Computed values

SOGGA predicts that Ag₂In₂MgSr (C2/m, monoclinic) has a mean atomic volume of 23.9 Å3/atom.
hybrid DFT (HSE06) gives HfNbNiSi₃ (Amm2, orthorhombic) a mean atomic volume of 15.2 Å3/atom.
PET-OMat-S (machine-learned potential) predicts that In₄NPSb₂ (I4̄, tetragonal) has a mean atomic volume of 27.5 Å3/atom.
PET-MAD-S 1.6 (machine-learned potential) gives ScSnZn (Cmcm, orthorhombic) a mean atomic volume of 19.7 Å3/atom.
hybrid DFT (HSE06) predicts that Ca2RhNiZn (Imm2) has a mean atomic volume of 19.8 Å3/atom.
BEEF-vdW gives AuGeTe₄ (C2/m, monoclinic) (-1.2% biaxial strain parallel to (010)) a mean atomic volume of 28.7 Å3/atom.
MACE-MPA-0 (machine-learned potential) predicts that CaScCu2Ge2 (P-3m1) has a mean atomic volume of 18.6 Å3/atom.
DFT (PBEsol) gives Cr2Co (Fd-3m) a mean atomic volume of 11.1 Å3/atom.
HSEsol predicts that NbP (Cmcm, orthorhombic) has a mean atomic volume of 14.8 Å3/atom.
PET-OMat-S (machine-learned potential) predicts that LiAlTe2 (I-42d) has a mean atomic volume of 30.7 Å3/atom.
rMS-RPBEl predicts that Sr2CuO3 (Immm) (-1% biaxial strain in the (010) plane) has a mean atomic volume of 14.9 Å3/atom. Experiment gives unstrained Sr2CuO3 (Immm) a volume of 14.54 Å³/atom (diffraction).
r²SCAN0 gives Al₂NP (R3m, rhombohedral) (pressure: 2.5 GPa) a mean atomic volume of 14.5 Å3/atom.
vdW-DF2 gives CSnTi₂ (R3̄m, rhombohedral) a mean atomic volume of 16.3 Å3/atom.
DFT (r2SCAN) gives TiVC2 (R-3m) a mean atomic volume of 9.5 Å3/atom.
PET-MAD-S 1.6 (machine-learned potential) gives ordered SrSe₀.₈Te₀.₂ (I4/m, tetragonal) a mean atomic volume of 32.1 Å3/atom.
DFT-LDA gives Br₃IMo₂O₂ (P1, triclinic) (remark: doubtful) a mean atomic volume of 20.7 Å3/atom.